Simulation summary

| Crystal | Symmetry | System | experiment | Theory | Remark | Result |
|---|---|---|---|---|---|---|
| wurtzite BAs | P63mc, No. 186 | -0.5% biaxial strain parallel to (10-10) | unstrained BAs (F-43m): volume = 13.63 Å³/atom (diffraction) | PBEsol | - | V/N 13.5 Å³ per atom |
| CdMg2S2Se | R3m, No. 160 | external pressure of 2 GPa | - | evGW0@r2SCAN | - | theoretical minimum direct band gap 3.221 eV |
| In2Al3As3P2 | Imm2 | at 2 GPa | - | TASK | - | theoretical minimum direct band gap 2.189 eV |
| Cs2SeF4Cl2 | I4/m, No. 87 | - | - | PBEsol | - | lowest zone-center optical phonon frequency (negative if imaginary) 17.99 1/cm; average high-frequency dielectric constant 2.460; long-wavelength index of refraction (isotropic average) 1.569; linear birefringence (e-ray index minus o-ray index) 0.159 |
| RbC2O2 | C2/m | - | - | r²SCAN | doubtful: it relaxed to a cell whose proportions differ from the given one's by over 8% | V/N 16.4 Å³ per atom |
| PtNiTe4 | P2/m, No. 10 | - | - | HSE06+D3(BJ) | - | density of states N(E) averaged over approximately EF ± 0.2 eV 0.391 states/eV per atom |
| L10 NiFe | - | uniaxially strained by -3% along [100] | unstrained Fe0.5Ni0.5 (alloy, Fm-3m): saturation moment per atom = 1.65 μB (magnetisation) | TPSS | - | net magnetic moment μ 1.59 μB/atom |
| TaSi | Pnma, No. 62 | - | - | HSE06 | - | density of states N(E) averaged over approximately EF ± 0.2 eV 0.406 states/eV per atom |
| Ti2MoPd3Ge3 | Amm2 | - | - | r²SCAN | - | a-axis lattice constant 3.767 Å; lattice constant b 11.23 Å; cell parameter along the c axis 6.554 Å; mass density 8.729 g/cm³; mean nearest-neighbour distance 2.540 Å |
| Zr2Rh2BiSb | P-4m2, No. 115 | - | - | optB88-vdW | - | ΔH_mix relative to ZrRhSb (F-43m) and ZrRhBi (F-43m) 2.321 meV/atom |
| V4Mo | R-3m, No. 166 | - | - | TM | - | density of states N(E) averaged over approximately EF ± 0.2 eV 1.442 states/eV per atom |
| BiGaO3 | Pcca, No. 54 | +0.75% biaxial strain parallel to (010) | - | PBEsol | - | V/N 13.9 Å³ per atom |
| ordered Mg0.5Cd0.5O | R3m, No. 160 | external pressure of 4 GPa | - | PBEsol | without LO-TO splitting | top zone-centre optical mode 588 1/cm |
| Cs2NaIrCl6 | Fm-3m, No. 225 | +1.6% axial strain along [110] at fixed cross-section | - | PBEsol | - | theoretical minimum direct band gap 1.440 eV |
| COTe | R3m, No. 160 | - | - | rev-vdW-DF2 | without LO-TO splitting | top zone-centre optical mode 1912 1/cm |
| RbLaIn2Br6 | R3, No. 146 | - | - | HSEsol | - | theoretical VBM–CBM gap 3.92 eV |